First-principles data

Tl2Cd3PoTe3 [#11] by HSE06 -> calculated band gap 1.00 eV
chalcopyrite BeSiAs2 by evGW0 -> calculated band gap 1.97 eV
Ba2LaNbO6 [#225] by r2SCAN -> formation enthalpy -3.27 eV/atom
MnAgAu [#62], double counting: fixed, kelvin: 600 by PBEsol+DMFT at 600 K with a fixed double counting, paramagnetic -> DMFT spectral gap in the paramagnetic state 0.0 eV, largest long-lived local moment along one axis in paramagnetic DMFT 3.9 μ_B, maximum DMFT instantaneous local moment √⟨m_z²⟩ 3.99 μ_B
Li3Lu4AuO8 [#6] by HSE06 -> formation enthalpy -2.77 eV/atom
HfPtSi [#62] by r2SCAN -> cell volume per atom 16.0 Å³ per atom; vs experiment: volume = 15.91 Å³/atom (diffraction)
AgAuCl4 [P21/c] by r2SCAN -> formation enthalpy -0.50 eV/atom
CsMgBr3 (caesium magnesium bromide) [#194] by HSE06 -> calculated band gap 5.46 eV
Nb4Rh5As5 [#82] by r2SCAN -> formation enthalpy -0.65 eV/atom
CsMn4As3 [#123], transition: Néel by r2SCAN+rVV10 fit to orders -> T_N^MF (total-energy mapping) 1084 K, paramagnetic Curie temperature θ_p by total-energy mapping of magnetic orders -1983 K
RbTi2O3N [P-1] by r2SCAN+rVV10 -> G 39 GPa, elastic modulus 102 GPa
Sr2CoO3Cl [#11] by r2SCAN+U+rVV10 -> cell volume per atom 15.4 Å³ per atom; vs experiment: Sr2CoO3Cl (P4/nmm): volume = 15.57 Å³/atom (diffraction)
Cs2KAuF6 [#83] by r2SCAN -> density 5.01 g cm⁻³, energy above the convex hull of competing phases 11 meV atom⁻¹, crystal binding energy relative to isolated atoms 3.42 eV/atom
cubic trilithium antimonide by HSE06 -> calculated band gap 1.20 eV; vs experiment: band gap = 1.25 eV (β)
Li5Ti4Ni5Al6 [#160] by PBE -> cell volume per atom 13.1 Å³ per atom
epsilon-ZrH2 [I4/mmm] by r2SCAN -> cell volume per atom 9.2 Å³ per atom; vs experiment: volume = 9.25 Å³/atom (diffraction)
ZnFe2Cr3O8 [#166] by r2SCAN -> density 5.27 g cm⁻³, energy above the convex hull of competing phases 46 meV atom⁻¹, crystal binding energy relative to isolated atoms 5.18 eV/atom, N(E_F) 0.58 per eV per atom
K3AgCl6 [#14] by HSEsol -> cell volume per atom 28.9 Å³ per atom
Na2(NO2)(NO3) [#1] by PBEsol -> calculated band gap 2.58 eV
VPt [#221] by PBE -> largest atomic magnetic moment 1.73 μ_B, magnetization 0.85 T, magnitude of the spin polarisation P at the Fermi energy 58 %, energy advantage of parallel spin alignment over the best alternative arrangement 24.9 meV per magnetic atom
Ra4PbTe5 [I4/mmm] by r2SCAN+rVV10 -> density 6.51 g cm⁻³, energy above the convex hull of competing phases 45 meV atom⁻¹, crystal binding energy relative to isolated atoms 3.88 eV/atom
KOsO2(OH)2 [#4] by r2SCAN -> largest atomic magnetic moment 0.95 μ_B, magnetization 0.00 T, energy advantage of parallel spin alignment over the best alternative arrangement -147 meV per magnetic atom
Cs2PtH4 [#136] by r2SCAN -> cell volume per atom 24.1 Å³ per atom
LiMg2Ag [#225] by r2SCAN -> cell volume per atom 18.3 Å³ per atom